DFT results

- tetragonal BaCuFeO₅Y (P4mm), N_O (5-fold site), 5% N doping: DFT (PBEsol) (remark: doubtful) density of electronic states g(E) within roughly 0.4 eV on either side of the Fermi level 0.279 states/eV per atom, spin polarization near the Fermi level -16.85 %
- BaMoO3 (Cmmm), under +2% of biaxial strain in the (110) plane (on the ordered crystal's own axes): DFT (PBEsol) density of electronic states g(E) within roughly 0.4 eV on either side of the Fermi level 0.392 states/eV per atom
- rhombohedral CGe₄Si₃ (R3m), Al_Ge (site 2 of 4), sublattice concentration 1/16: DFT (PBE) density of electronic states g(E) within roughly 0.4 eV on either side of the Fermi level 0.116 states/eV per atom
- monoclinic La₇PdRuTe₂ (Cm): r2SCAN meta-GGA density of electronic states g(E) within roughly 0.4 eV on either side of the Fermi level 0.952 states/eV per atom
- LaNiSi (I41md), neutral Ni interstitial, 30-atom cell: DFT (PBEsol) density of electronic states g(E) within roughly 0.4 eV on either side of the Fermi level 0.691 states/eV per atom
- titanium mononitride, v_N⁰, periodic cell with 32 atoms: DFT-LDA (remark: doubtful: the k-mesh, or the interpolation on it, may be too coarse) density of electronic states g(E) within roughly 0.4 eV on either side of the Fermi level 0.406 states/eV per atom
- MoN (P63/mmc), S substituting for N, 1 in 16: r2SCAN meta-GGA density of electronic states g(E) within roughly 0.4 eV on either side of the Fermi level 0.423 states/eV per atom
- Pd2Si (Fm-3m), Au substituting for Pd, 1 in 16: DFT (PBEsol) (remark: doubtful: the average over energy may be far from the value at the Fermi level itself, and can even change the other way) density of electronic states g(E) within roughly 0.4 eV on either side of the Fermi level 0.469 states/eV per atom
- TiSb2 (I4/mcm), neutral Sb vacancy, 24-atom cell: r2SCAN meta-GGA density of electronic states g(E) within roughly 0.4 eV on either side of the Fermi level 0.530 states/eV per atom
- hexagonal zirconium mononitride (P6₃/mmc), C_N, 25% C doping: DFT (PBEsol) density of electronic states g(E) within roughly 0.4 eV on either side of the Fermi level 0.275 states/eV per atom
- AuCu2Sn (Amm2), neutral Au vacancy, 32-atom cell: BLYP density of electronic states g(E) within roughly 0.4 eV on either side of the Fermi level 0.309 states/eV per atom
- RuO2 (P42/mnm), Nb substituting for Ru, 1 in 8: DFT (PBE) density of electronic states g(E) within roughly 0.4 eV on either side of the Fermi level 0.647 states/eV per atom
- tetragonal Cd₃CuTh₈ (P422): DFT (PBEsol) density of electronic states g(E) within roughly 0.4 eV on either side of the Fermi level 1.186 states/eV per atom, Voigt–Reuss–Hill shear modulus 28.63 GPa, VRH-averaged elastic modulus E 76.24 GPa, maximum phonon frequency at Γ (simulation cell) 191.8 cm^-1, mixing enthalpy with respect to I4/mcm Th₂Cu and I4/mcm Th₂Cd 17.12 meV per atom, Poisson's ratio νH in the Hill approximation 0.332
- trigonal Ga₂PSb (P3m1): r2SCAN meta-GGA density of electronic states g(E) within roughly 0.4 eV on either side of the Fermi level 0.050 states/eV per atom
- tetragonal NiSi₂Ti (P4/mmm): r2SCAN meta-GGA density of electronic states g(E) within roughly 0.4 eV on either side of the Fermi level 0.468 states/eV per atom
- cubic Cu₃Ni (Pm3̄m): revPBE (remark: doubtful) density of electronic states g(E) within roughly 0.4 eV on either side of the Fermi level 0.560 states/eV per atom
- orthorhombic MoReS₂Te₂ (Imm2): DFT-LDA density of electronic states g(E) within roughly 0.4 eV on either side of the Fermi level 0.437 states/eV per atom
- Zr2Ni (I4/mcm), neutral Zr-on-Ni antisite, 24-atom cell: DFT-LDA density of electronic states g(E) within roughly 0.4 eV on either side of the Fermi level 1.084 states/eV per atom
- trigonal MoS₈SnW₂ (P3m1), S_W⁰ (site 1 of 2), periodic cell with 36 atoms: r2SCAN meta-GGA density of electronic states g(E) within roughly 0.4 eV on either side of the Fermi level 0.113 states/eV per atom
- Si7C (P-43m), N substituting for Si (next to 1 C), 1 in 28: DFT (PBE) density of electronic states g(E) within roughly 0.4 eV on either side of the Fermi level 0.129 states/eV per atom
- TiZrGe2Si2 (F222): WC+SOC density of electronic states g(E) within roughly 0.4 eV on either side of the Fermi level 0.373 states/eV per atom
- Co (Fm-3m): r2SCAN meta-GGA density of electronic states g(E) within roughly 0.4 eV on either side of the Fermi level 0.720 states/eV per atom, spin polarization near the Fermi level -64.76 %, maximum spin magnetic moment on a single atom 1.941 Bohr magnetons [measured: Co (cubic close-packed (fcc), nanocrystalline, Fm-3m): ordered moment = 1.8 μB (film, 21.6 nm, for Co, 300 K, SQUID magnetometry)]
- BBr₂NY₂, P_N in a sheet, sublattice concentration 1/4: PW91 density of electronic states g(E) within roughly 0.4 eV on either side of the Fermi level 0.220 states/eV per atom
- orthorhombic NbS₄Ti (Cmmm), N_S (next to 2 Nb and 1 Ti), sublattice concentration 1/16: DFT-LDA density of electronic states g(E) within roughly 0.4 eV on either side of the Fermi level 0.394 states/eV per atom